Lattice constant c: theory against experiment

### K3VO4 (I-42m)
| source | value | notes |
|---|---|---|
| experiment | 8.11 Å | β, powder, X-ray diffraction |
| HSE06 | 10.32 Å | calculated |
| r2SCAN | 10.27 Å | calculated |
| PBEsol | 10.27 Å | calculated |

### NbSiAs (P4/nmm)
| source | value | notes |
|---|---|---|
| experiment | 7.899 Å | diffraction |
| r2SCAN | 7.919 Å | calculated |
| PBE | 7.955 Å | calculated |
| PBEsol | 7.876 Å | calculated |

### TaSe2 (P-6m2)
| source | value | notes |
|---|---|---|
| experiment | 25.55 Å | 4H(a) |
| r2SCAN+D3(BJ) | 25.68 Å | calculated |

### LaNiGe (I41md)
| source | value | notes |
|---|---|---|
| experiment | 14.403 Å | single crystal, single-crystal X-ray diffraction |
| r2SCAN | 14.25 Å | calculated |

### K5Te3 (I4/m)
| source | value | notes |
|---|---|---|
| experiment | 6.364 Å | diffraction |
| experiment | 6.447 Å | diffraction |
| PBE | 6.538 Å | calculated |

### Ca2Sb (I4/mmm)
| source | value | notes |
|---|---|---|
| experiment | 16.39 Å | tetragonal |
| PBE | 16.76 Å | calculated |
| PBEsol | 16.56 Å | calculated |

### ReO2 (P42/mnm)
| source | value | notes |
|---|---|---|
| experiment | 2.808 Å | X-ray and neutron powder diffraction |
| PBEsol | 2.68 Å | calculated |

### EuCu5In (R-3m)
| source | value | notes |
|---|---|---|
| experiment | 30.557 Å | 293 K, diffraction |
| PBE+U | 30.56 Å | calculated |

### SmCo3B2 (P6/mmm)
| source | value | notes |
|---|---|---|
| experiment | 2.991 Å | 298 K |
| experiment | 2.995 Å | 298 K |
| PBEsol | 2.892 Å | calculated |

### U2Co3Ge (P63/mmc)
| source | value | notes |
|---|---|---|
| experiment | 7.687 Å | polycrystal, powder X-ray diffraction |
| PBEsol | 7.515 Å | calculated |

### D019 Mn3Ga
| source | value | notes |
|---|---|---|
| experiment | 4.348 Å | - |
| experiment | 4.35 Å | hexagonal DO19 |
| r2SCAN | 4.438 Å | calculated |

### CaZn2P2 (P-3m1)
| source | value | notes |
|---|---|---|
| experiment | 6.836 Å | diffraction |
| HSE06 | 6.824 Å | calculated |
| PBE | 6.836 Å | calculated |
| PBEsol | 6.733 Å | calculated |